At the r2SCAN level, trigonal GeZnO2 (P3m1) (remark: without LO-TO splitting) shows a highest optical phonon frequency at Γ of 573 cm^-1. According to PET-OMAD-S (machine-learned potential), w-indium mononitride ((0001) biaxial strain, ε = +1.5%) (remark: without LO-TO splitting) has a highest optical phonon frequency at Γ of 537 cm^-1. Measurements on InN (F-43m) find a highest zone-centre phonon of 457 cm⁻¹ (film, Raman scattering). At the MACE-MPA-0 (machine-learned potential) level, TiNbCo6 (P4/mmm) (remark: without LO-TO splitting) shows a highest optical phonon frequency at Γ of 275 cm^-1. At the SevenNet-l3i5+D3(BJ) (machine-learned potential) level, tetragonal NaLaPb2O6 (I-42m) (remark: without LO-TO splitting) shows a highest optical phonon frequency at Γ of 586 cm^-1. At the PBE level, orthorhombic titanium monosilicide (TiSi) (Cmmm) (remark: without LO-TO splitting) shows a highest optical phonon frequency at Γ of 351 cm^-1. At the WC level, NaCl-type zinc telluride (remark: without LO-TO splitting) shows a highest optical phonon frequency at Γ of 105 cm^-1. Experiment gives ZnTe (zinc blende, F-43m) a highest zone-centre phonon of 177 cm⁻¹ (single crystal, 300 K, off-resonance Raman). At the SevenNet-l3i5 (machine-learned potential) level, Sr2ZrSnO6 (I4/m) (remark: without LO-TO splitting) shows a highest optical phonon frequency at Γ of 766 cm^-1. According to WC, wurtzite cadmium(II) telluride (remark: without LO-TO splitting) has a highest optical phonon frequency at Γ of 156 cm^-1. As measured, CdTe (F-43m) has a highest zone-centre phonon of 141 cm⁻¹ (Raman scattering). According to PET-OMat-S (machine-learned potential), rock-salt ScSb (Fm-3m) (remark: without LO-TO splitting) has a highest optical phonon frequency at Γ of 198 cm^-1. According to MACE-MPA-0 (machine-learned potential), LuY2N3 (Immm) (remark: without LO-TO splitting) has a highest optical phonon frequency at Γ of 490 cm^-1. At the PBEsol level, InAlP2 (P3m1) (+2% biaxial strain in the (11-20) plane) (remark: without LO-TO splitting) shows a highest optical phonon frequency at Γ of 392 cm^-1. At the PET-OMAD-S (machine-learned potential) level, orthorhombic WMo2Si6 (C222) (-4.5% [010] uniaxial strain, lateral dimensions fixed) (remark: without LO-TO splitting) shows a highest optical phonon frequency at Γ of 452 cm^-1. At the PET-OMat-S+D3(BJ) (machine-learned potential) level, HfZrSe4 (I-4m2) (remark: without LO-TO splitting) shows a highest optical phonon frequency at Γ of 207 cm^-1. According to MACE-MPA-0 (machine-learned potential), a freestanding sheet of HfSTe (biaxial in-plane strain ε = +0.5%) (remark: without LO-TO splitting) has a highest optical phonon frequency at Γ of 260 cm^-1. According to rigid-ion Morse (force field), rhombohedral MgScAlO4 (R3m) (at a pressure of 2 GPa) (remark: without LO-TO splitting) has a highest optical phonon frequency at Γ of 802 cm^-1. As measured, MgScAlO4 (alloy, R-3m) at ambient pressure has a highest zone-centre phonon of 840 cm⁻¹ (polarised Raman scattering). According to SevenNet-l3i5 (machine-learned potential), ZrO2 (P42/nmc) (+2.4% biaxial strain in the (001) plane) (remark: without LO-TO splitting) has a highest optical phonon frequency at Γ of 603 cm^-1. As measured, unstrained ZrO2 (tetragonal, P42/nmc) has a highest zone-centre phonon of 648 cm⁻¹ (powder, Raman spectroscopy). According to PBE, hexagonal ordered W0.5Mo0.5N (P-6m2) ((0001) biaxial strain, ε = -2%) (remark: without LO-TO splitting) has a highest optical phonon frequency at Γ of 503 cm^-1. According to MACE-MPA-0 (machine-learned potential), BaGa2ZrO6 (R32) (remark: without LO-TO splitting) has a highest optical phonon frequency at Γ of 692 cm^-1. At the MACE-MPA-0 (machine-learned potential) level, orthorhombic Sc3Ta3Al2N2 (Amm2) (remark: without LO-TO splitting) shows a highest optical phonon frequency at Γ of 457 cm^-1. According to LDA, CuAu-ordered InGaSb2 (P-4m2) (remark: without LO-TO splitting) has a highest optical phonon frequency at Γ of 205 cm^-1. According to r2SCAN, rock-salt YAs (Fm-3m) (at 3 GPa) (remark: without LO-TO splitting) has a highest optical phonon frequency at Γ of 190 cm^-1. According to SevenNet-0 (machine-learned potential), tetragonal LaRuSi (P4/nmm) ((001) biaxial strain, ε_∥ = -4.5%, ε_⊥ = 0) (remark: without LO-TO splitting) has a highest optical phonon frequency at Γ of 327 cm^-1. At the MACE-MPA-0+D3(BJ) (machine-learned potential) level, CdI2-type hafnium(IV) sulfide ((0001) biaxial strain, ε = -1.5%) (remark: without LO-TO splitting) shows a highest optical phonon frequency at Γ of 342 cm^-1. Measurements on unstrained HfS2 (1T, P-3m1) find a highest zone-centre phonon of 340.2 cm⁻¹ (300 K, Raman scattering). According to rigid-ion Morse (force field), TiSn3O8 (Immm) (-1.5% uniaxial strain along [100]) (remark: without LO-TO splitting) has a highest optical phonon frequency at Γ of 882 cm^-1.